compound & symmetry & system & method & remark & result & lab value \\
\hline
ordered Mo$_{3}$Al$_{0.5}$In$_{0.5}$ & #200 & using the Nb$_{6}$AlIn cell parameters & PBEsol & - & calculated E$_{gap}$ 0.0 eV & - \\
PtCo$_{3}$Fe$_{2}$ & #65 & [001] axis strained uniaxially by -3% & PBE & - & density of states within about 0.2 eV of the Fermi energy 0.819 states/eV per atom; spin polarisation near the Fermi level -61.70 %; largest atomic spin magnetic moment 2.746 μB & - \\
AlB2-type TiB$_{2}$ & #191 & - & PBEsol & - & density of states within about 0.2 eV of the Fermi energy 0.130 states/eV per atom & - \\
BP & #187 & - & PBEsol & - & volume per atom 10 Å3/atom & BP (F-43m): volume 11.77 Å³/atom (diffraction) \\
LaGaSc2O6 & R3 & -1.2% biaxial strain in the (10-10) plane & PET-OMAD-S+D3(BJ) (machine-learned potential) & - & volume per atom 12 Å3/atom & - \\
MoTiCN & #160 & - & PBEsol & - & density of states within about 0.2 eV of the Fermi energy 0.398 states/eV per atom; average Fermi velocity 5.158 10⁵ m/s & - \\
InB$_{3}$N$_{4}$ & #12 & - & r2SCAN+D3(BJ) & - & volume per atom 10 Å3/atom & - \\
Be$_{2}$MgAs$_{2}$ & #164 & using the MgBe$_{2}$P$_{2}$ cell parameters & LDA & - & C$_{44}$ 41.42 GPa; ν (Hill average) 0.292; longitudinal sound velocity v$_{l}$ (polycrystalline) 6.731 km/s; polycrystalline shear wave velocity 3.648 km/s; Debye temperature from elastic constants 505.7 K & - \\
HfSiO$_{4}$ & #65 & - & PBEsol+U & - & volume per atom 10 Å3/atom & HfSiO4 (I41/amd): volume 10.73 Å³/atom (diffraction) \\
Y$_{2}$PTe$_{2}$Se & #164 & - & PBEsol & - & calculated E$_{gap}$ 0.0 eV & - \\
h-BN & - & (0001) in-plane biaxial strain of -3%, no out-of-plane cell relaxation & HSE06@PBE & - & calculated E$_{gap}$ 5.1 eV & unstrained BN (hexagonal, P63/mmc): band gap 5.9 eV \\
Sn$_{2}$AlMn$_{2}$In & #99 & FM ordering & PBEsol & doubtful: it includes the strain energy of another functional's geometry & formation energy from the elements 0.0 eV/atom & - \\
V$_{4}$Sr$_{8}$O$_{17}$ & #44 & - & PBE+U & - & formation energy from the elements -3.0 eV/atom & - \\
ordered In$_{0.6}$Al$_{0.4}$Sb & #44 & - & PBEsol & - & volume per atom 32 Å3/atom & - \\
Cd$_{2}$SbCl & #166 & - & PET-OMAD-S (machine-learned potential) & - & volume per atom 26 Å3/atom & - \\
MgO & - & [110] axis strained uniaxially by +1.5% & GW (G₀W₀@PBE) & - & calculated E$_{gap}$ 6.7 eV & unstrained MgO (rock salt, Fm-3m): band gap 7.7 eV \\
YGa2AlN4 & Pm & - & LDA & - & calculated smallest direct gap 1.823 eV & - \\
ZrSiO$_{4}$ & #44 & - & rigid-ion Morse (force field) & - & volume per atom 25 Å3/atom & ZrSiO4 (I41/amd): volume 10.94 Å³/atom (diffraction) \\
Al & Fm-3m & at 8 GPa & revTPSS & - & volume per atom 15 Å3/atom & Al (Fm-3m) at ambient pressure: volume 16.60 Å³/atom (diffraction) \\
ZnCdIn4Se8 & C2 & -1% uniaxial strain along [001] & mBJ & - & calculated E$_{gap}$ 1.9 eV & - \\
CuCo$_{5}$ & #187 & - & PBE & - & density of states within about 0.2 eV of the Fermi energy 0.875 states/eV per atom; spin polarisation near the Fermi level -63.04 %; largest atomic spin magnetic moment 1.607 μB & - \\
FeGa3 & P42/mnm & +2.4% biaxial strain in the (001) plane, other dimensions held & PBEsol & - & calculated smallest direct gap 0.688 eV & - \\
NiAg$_{6}$Co$_{5}$ & #156 & - & PET-OMat-S (machine-learned potential) & without LO-TO splitting & maximum zone-center phonon frequency (no LO-TO splitting) 266 1/cm & - \\
hexagonal K$_{3}$Sb & - & biaxial ε$_{∥}$ = -1%, (0001) plane & SevenNet-l3i5 (machine-learned potential) & without LO-TO splitting & maximum zone-center phonon frequency (no LO-TO splitting) 126 1/cm & - \\